A 2D sheet of Ge<sub>2</sub>PtSe<sub>2</sub>Te<sub>2</sub> was studied in N12-SX, where its computed largest energy gap near the Fermi level equals 1.399 eV and its computed HOMO-LUMO gap equals 1.399 eV.

Within HSE06, HfSn2GeO8 (space group Cmmm) is found to have a computed largest energy gap near the Fermi level of 3.659 eV and a computed HOMO-LUMO gap of 3.659 eV.

Within HSE06, Al<sub>4</sub>P<sub>2</sub>AsSb (space group No. 156) is found to have a computed largest energy gap near the Fermi level of 1.074 eV and a computed HOMO-LUMO gap of 1.074 eV.

Within HSE06, neutral hydrogen at an interstitial site in InGa<sub>2</sub>As<sub>2</sub>Sb (space group No. 8) (36-site supercell) is found to have a computed largest energy gap near the Fermi level of 0.707 eV and a computed HOMO-LUMO gap of 0.000 eV.

TiIn7As5Sb3 (space group Cm) (middle pair) was studied in HSE06, where its computed largest energy gap near the Fermi level equals 0.596 eV, its computed HOMO-LUMO gap equals 0.596 eV, its net magnetic moment of the simulation cell (spin only) equals 2 μ_B and its largest local magnetic moment (spin contribution) equals 0.912 μ_B.

Within r2SCAN, neutral phosphorus on the indium site in InGa<sub>2</sub>P<sub>2</sub>Sb (space group No. 8) (36-site supercell) is found to have a computed largest energy gap near the Fermi level of 0.239 eV and a computed HOMO-LUMO gap of 0.239 eV.

In experiments on Ta2O5 (phase not stated), the band gap is 4.0 eV (n-type). Within vdW-DF-cx, tantalum pentoxide (space group No. 55) is found to have a computed largest energy gap near the Fermi level of 3.039 eV and a computed HOMO-LUMO gap of 3.039 eV.

In experiments on undoped CaMg2N2 (trigonal P-3m1), the band gap is 3.2 eV (powder, 300 K, diffuse reflectance). Within r2SCAN, Se substituting for N in CaMg2N2 (space group P-3m1) (1 in 12) is found to have a computed largest energy gap near the Fermi level of 2.608 eV and a computed HOMO-LUMO gap of 0.000 eV.

In experiments on undoped Cu2HgGeS4 (high-temperature orthorhombic, Pmn21), the band gap is 1.6 eV. Scandium replacing germanium in stannite Cu<sub>2</sub>HgGeS<sub>4</sub> (1/4 substitution) was studied in HSE06, where its computed largest energy gap near the Fermi level equals 1.308 eV and its computed HOMO-LUMO gap equals 0.000 eV.

Neutral hydrogen at an interstitial site in CdZn<sub>5</sub>S<sub>6</sub> (space group No. 146) (24-site supercell) was studied in HSE06, where its computed largest energy gap near the Fermi level equals 1.470 eV, its computed HOMO-LUMO gap equals 1.208 eV, its net magnetic moment of the simulation cell (spin only) equals 1 μ_B and its largest local magnetic moment (spin contribution) equals 0.174 μ_B.

A neutral oxygen monovacancy (site 2 of 2) in Mg<sub>5</sub>NiO<sub>6</sub> (space group No. 12) (36-site supercell) was studied in WC, where its computed largest energy gap near the Fermi level equals 1.547 eV and its computed HOMO-LUMO gap equals 0.000 eV.

Within DD-r2SCANH, LuBi<sub>2</sub>O<sub>4</sub>At (space group No. 123) is found to have a computed largest energy gap near the Fermi level of 1.639 eV and a computed HOMO-LUMO gap of 1.639 eV.

Measurements on undoped HfS0.8Se1.2 (alloy, CdI2-type layered hexagonal, P-3m1) find a band gap of 1.54 eV (300 K, optical absorption). Tellurium replacing sulfur (site 2 of 2) in ordered HfS<sub>0.8</sub>Se<sub>1.2</sub> (space group No. 2) (1/8 substitution) was studied in PBE0, where its computed largest energy gap near the Fermi level equals 1.864 eV and its computed HOMO-LUMO gap equals 1.864 eV.

Within DD-r2SCANH, bromine replacing oxygen (6-fold site) in Sr<sub>6</sub>HfO<sub>8</sub> (space group No. 225) (with 12.5% bromine) is found to have a computed largest energy gap near the Fermi level of 2.418 eV, a computed HOMO-LUMO gap of 1.576 eV, a net magnetic moment of the simulation cell (spin only) of 1 μ_B and a largest local magnetic moment (spin contribution) of 0.021 μ_B.

In the lab, undoped ZrV2O7 (Pa-3) shows an optical gap of 2.05 eV (ceramic, 298 K, UV-vis absorption). In substituting for Zr in ZrV2O7 (space group Pa-3) (1 in 4) was studied in HSE06, where its computed largest energy gap near the Fermi level equals 3.911 eV, its computed HOMO-LUMO gap equals 0.000 eV, its net magnetic moment of the simulation cell (spin only) equals 1 μ_B and its largest local magnetic moment (spin contribution) equals 0.074 μ_B.

Radium replacing rubidium in rubidium hydrosulfide (space group No. 160) (1/12 substitution) was studied in HSE06, where its computed largest energy gap near the Fermi level equals 4.122 eV and its computed HOMO-LUMO gap equals 0.000 eV.

In experiments on undoped SrCu2GeS4 (trigonal), the band gap is 2.8 eV. Within r2SCAN, a neutral sulfur monovacancy (site 1 of 2) in SrCu<sub>2</sub>GeS<sub>4</sub> (space group No. 154) (24-site supercell) is found to have a computed largest energy gap near the Fermi level of 1.220 eV and a computed HOMO-LUMO gap of 1.220 eV.

Silicon replacing nitrogen (next to 2 Ge and 1 Hf) in HfGeN<sub>2</sub>O (space group No. 8) (1/14 substitution) was studied in HSE06, where its computed largest energy gap near the Fermi level equals 1.902 eV, its computed HOMO-LUMO gap equals 1.902 eV, its net magnetic moment of the simulation cell (spin only) equals 1 μ_B and its largest local magnetic moment (spin contribution) equals 0.352 μ_B.

Within r2SCAN, arsenic replacing phosphorus (site 3 of 3) in Al<sub>4</sub>NP<sub>3</sub> (space group No. 160) (1/12 substitution) is found to have a computed largest energy gap near the Fermi level of 0.734 eV and a computed HOMO-LUMO gap of 0.734 eV.

Measurements on SrTiO3 (Pm-3m) find a band gap of 3.2 eV (cubic perovskite). cubic strontium titanate was studied in HSE06, where its computed largest energy gap near the Fermi level equals 3.297 eV and its computed HOMO-LUMO gap equals 3.297 eV.

Hf<sub>3</sub>ZrS<sub>6</sub>Se<sub>2</sub> (space group No. 156) was studied in HISS, where its computed largest energy gap near the Fermi level equals 1.558 eV and its computed HOMO-LUMO gap equals 1.558 eV.

Neutral gallium on the indium site (site 2 of 2) in ordered In<sub>0.75</sub>Ga<sub>0.25</sub>N (space group No. 166) (32-site supercell) was studied in HSE06, where its computed largest energy gap near the Fermi level equals 1.036 eV and its computed HOMO-LUMO gap equals 1.036 eV.

Sulfur replacing selenium in Sn<sub>3</sub>SeTe<sub>2</sub> (space group No. 164) (1/4 substitution) was studied in r2SCAN (remark: doubtful: the cells may differ in a second way, such as a distortion that only some of them made, so their differences needn't come from the stated change), where its computed largest energy gap near the Fermi level equals 0.257 eV and its computed HOMO-LUMO gap equals 0.257 eV.

Within r2SCANh, neutral interstitial tin in orthorhombic cadmium stannate (28-site supercell) is found to have a computed largest energy gap near the Fermi level of 0.593 eV and a computed HOMO-LUMO gap of 0.593 eV.